Calculated properties

We ran r²SCAN on RhPd3 (Pmmn) and found that its magnetization M is 0.71 μB per atom.

We ran SOGGA11 on CsTlRuF6 (F-43m) and found that its magnetization M is 0.22 μB per atom.

We ran LDA on L10 NiPt (P4/mmm) (+1.2% (100) biaxial strain) and found that its magnetization M is 0.00 μB per atom. When unstrained Ni0.5Pt0.5 (alloy, Fm-3m) is measured, the saturation moment per atom is 0.22 μB (average moment per atom).

We ran r²SCAN on UPd2Al3 (P6/mmm) (remark: not the ground state) and found that its magnetization M is 0.39 μB per atom.

When HfVO4 (P4/nmm) is calculated with WC, the magnetization M is 0.17 μB per atom.

When Cd2CuC10N4O8H14Cl4 (P-1) is calculated with PBEsol+U, the magnetization M is 0.02 μB per atom.

We ran LDA on CrFeIr2 (Pmmm) (+3% (001) biaxial strain) and found that its magnetization M is 0.50 μB per atom.

When CoPtNi6 (P-6m2) is calculated with GGA-PBEsol, the magnetization M is 0.74 μB per atom.